Formula & Symmetry & System & Method & Remark & Highest optical phonon frequency at Γ [cm-1] & expt. \\
\hline
S$_2$W & P6$_3$/mmc & +2% [11$\bar{2}$0] uniaxial strain & DFT-LDA & without LO-TO splitting & 438 & S2W (P63/mmc): highest zone-centre phonon = 438 cm⁻¹ (at 300 K, by infrared reflectance, on a pressed pellet) \\
GeSi2 & P3m1 & -2% uniaxial strain along [0001] & PET-OMat-S (machine-learned potential) & without LO-TO splitting & 486 & - \\
GaInN$_3$Sc & P3m1 & +0.75% [1$\bar{1}$00] uniaxial strain & DFT (PBE) & without LO-TO splitting & 641 & - \\
KNaF2 & R-3m & - & SevenNet-0+D3(BJ) (machine-learned potential) & without LO-TO splitting & 284 & - \\
Co$_2$CuS$_4$ & Fd$\bar{3}$m & - & DFT (r2SCAN) & without LO-TO splitting & 411 & - \\
CoNiTe$_2$ & P$\bar{3}$m1 & +1% [0001] uniaxial strain & DFT (PBE) & without LO-TO splitting & 195 & - \\
InNi$_4$Si & P$\bar{6}$m2 & - & SevenNet-l3i5 (machine-learned potential) & without LO-TO splitting & 308 & - \\
CSi$_3$ & P$\bar{4}$m2 & - & DFT (PBEsol) & without LO-TO splitting & 622 & - \\
anti-ReO3 Cu$_3$N & - & -2.4% [001] uniaxial strain & AM05 & without LO-TO splitting & 783 & Cu3N (cubic anti-ReO3, Pm-3m): highest zone-centre phonon = 629.1 cm⁻¹ (film, FTIR reflectivity and transmissivity) \\
Cl$_6$K$_3$P & Fm$\bar{3}$m & - & MACE-MPA-0 (machine-learned potential) & without LO-TO splitting & 280 & - \\
HfSi & Cmmm & - & WC & without LO-TO splitting & 317 & - \\
CdCu & Pm$\bar{3}$m & biaxially strained by +1% in the (001) plane & DFT (PBEsol) & without LO-TO splitting & 168 & - \\
orthorhombic B$_2$Ru & - & - & DFT (PBE) & without LO-TO splitting & 817 & - \\
C$_5$Hf$_2$Si$_3$ & P3m1 & biaxially strained by +1% in the (11$\bar{2}$0) plane & DFT (PBEsol) & without LO-TO splitting & 857 & - \\
cubic PbTiO3 & Pm-3m & - & DFT (PBE) & without LO-TO splitting & 460 & PbTiO3 (tetragonal, P4mm): highest zone-centre phonon = 794 cm⁻¹ (single crystal, A1(LO3) mode, Raman) \\
Si$_2$VW & Pmmm & - & PET-MAD-S 1.6 (machine-learned potential) & without LO-TO splitting & 412 & - \\
La$_2$LuNbO$_7$ & Ama2 & - & MACE-MPA-0 (machine-learned potential) & without LO-TO splitting & 827 & - \\
Au$_3$PdSn$_4$ & P$\bar{3}$m1 & - & MACE-MPA-0 (machine-learned potential) & without LO-TO splitting & 170 & - \\
Ba2AlTaO6 & P4/mmm & - & DFT (PBE) & without LO-TO splitting & 666 & - \\
In$_4$OTe$_5$ & Cm & - & SevenNet-l3i5+D3(BJ) (machine-learned potential) & without LO-TO splitting & 560 & - \\
L10 NiFe & P4/mmm & - & DFT (PBE) & without LO-TO splitting & 293 & - \\
NbTe2 & - & sheet & DFT (PBEsol) & without LO-TO splitting & 255 & - \\
AlGaSb$_2$ & R3m & -2.25% uniaxial deformation along [0001], cell otherwise fixed & DFT-LDA & without LO-TO splitting & 337 & - \\
A15 SnZr$_3$ & - & - & MACE-MPA-0 (machine-learned potential) & without LO-TO splitting & 208 & - \\